Calculated properties

Calculations on orthorhombic Hf3 Si4 Zr1 [Pmmm] with PET-OMat-S (machine-learned potential) yield a formation energy of -0.48 eV/atom.

Calculations on beta-quartz GeO2 [P6222] with r2SCAN+D3(BJ) yield an electron band mass of 0.40 m_0.

With rev-vdW-DF2, we obtain for monoclinic Cd1 Pb1 S2 [Cm] a mean density of states in a window of roughly ±0.2 eV centred on EF of 0.071 states/eV per atom.

With PET-MAD-S 1.6 (machine-learned potential), we obtain for Sc2GaAlN4 [Pmm2] (remark: without LO-TO splitting) an ω_max(Γ) of 683 cm⁻¹.

Calculations on Na2AgI3 [P-3m1] (-0.8% biaxial strain in the (0001) plane) with DFT-PBEsol (remark: without LO-TO splitting) yield an ω_max(Γ) of 183 cm⁻¹.

With SevenNet-0 (machine-learned potential), we obtain for rhombohedral Al1 In1 O3 [R3m] a lowest zone-centre optic mode frequency (negative when imaginary) of 168.6 cm⁻¹.

Calculations on a 2D slab of Mo1 Se1 Te3 Ti1 with WC (remark: doubtful) yield a vacuum work function of 5.09 eV.

Calculations on BaCaZrTiO6 [F-43m] with DFT (r2SCAN) yield a calculated electronic band gap of 2.91 eV.

With DFT-PBE, we obtain for trigonal In2 Lu1 O6 Sc1 [P-3m1] a calculated electronic band gap of 1.93 eV.

Calculations on β1-Ni3Si (at 5 GPa) with DFT (r2SCAN) (remark: doubtful) yield a mean density of states in a window of roughly ±0.2 eV centred on EF of 0.449 states/eV per atom.

With DFT-PBE, we obtain for HfNbO4 [P21/c] an energy difference ΔE with respect to the R-3m phase of -108.4 meV/atom.

Calculations on tetragonal Ge1 O4 Si1 [I-4] (+2.25% equibiaxial strain in (001)) with DFT (r2SCAN) yield a cell volume per atom of 15.8 Å3/atom.

As measured, unstrained AlN (P63mc) has a volume of 10.43 Å³/atom (diffraction). With DFT-PBEsol, we obtain for wurtzite AlN [P63mc] (uniaxial strain ε = -1.2% along [0001]) a cell volume per atom of 10.4 Å3/atom.

Calculations on monoclinic Ge2 S1 Te1 [Cm] with DFT-PBE yield an electron band mass of 0.17 m_0.

Calculations on monoclinic Ge3 N8 Si2 Sn1 [Pm] with MACE-MPA-0 (machine-learned potential) yield a formation energy of -0.35 eV/atom.

Calculations on trigonal C1 Pb1 Si1 Sn1 [P3m1] with PET-OMat-S (machine-learned potential) yield a lowest zone-centre optic mode frequency (negative when imaginary) of 19.61 cm⁻¹.